Calculated properties

We ran HSE06+D3 on GeSeS (P21/c) (2 + 2 superlattice) and found that its calculated energy band gap is 2.7 eV.

We ran HSE06 on ordered In0.5Ga0.5As (P3m1) (3 + 3 superlattice) and found that its calculated energy band gap is 0.5 eV. In the lab, In0.5Ga0.5As (alloy, F-43m) shows a band gap of 0.72 eV (polycrystal, 300 K, direct, n = 5e16 to 2.5e18 cm-3, photoconductivity).

We ran N12 on HfZrCSe (P-6m2) and found that its calculated energy band gap is 0.0 eV.

When ScSe2 (P4/nmm) is calculated with r2SCAN, the calculated energy band gap is 0.0 eV.

We ran PBEsol+DMFT on Ta2Nb2Mn3Fe (Pmm2) (4 + 4 superlattice) and found that its calculated energy band gap is 0.0 eV.

We ran PBEsol on Zr2WSi2 (P4/mbm) and found that its calculated energy band gap is 0.0 eV.

We ran r2SCAN on HfInN2 (P4/mmm) (3 + 3 superlattice) and found that its calculated energy band gap is 0.0 eV.

We ran PBEsol+DMFT on CoRhPt4 (Cmme) (2 + 2 superlattice) and found that its calculated energy band gap is 0.0 eV.

When Ba2CaIn2Sb4 (C2/m) is calculated with PBEsol, the calculated energy band gap is 0.0 eV.

We ran r²SCAN+D3(BJ) on Ba2H2O2BrCl (P3m1) (1 + 1 superlattice) and found that its calculated energy band gap is 5.1 eV.

We ran HSE06 on BaSi2 (P6/mmm) and found that its calculated energy band gap is 0.0 eV. When BaSi2 (Pnma) is measured, the band gap is 1.24 eV (diffuse reflectance).

We ran LDA (VWN) on HfMn2P2 (I4/mmm) and found that its calculated energy band gap is 0.0 eV.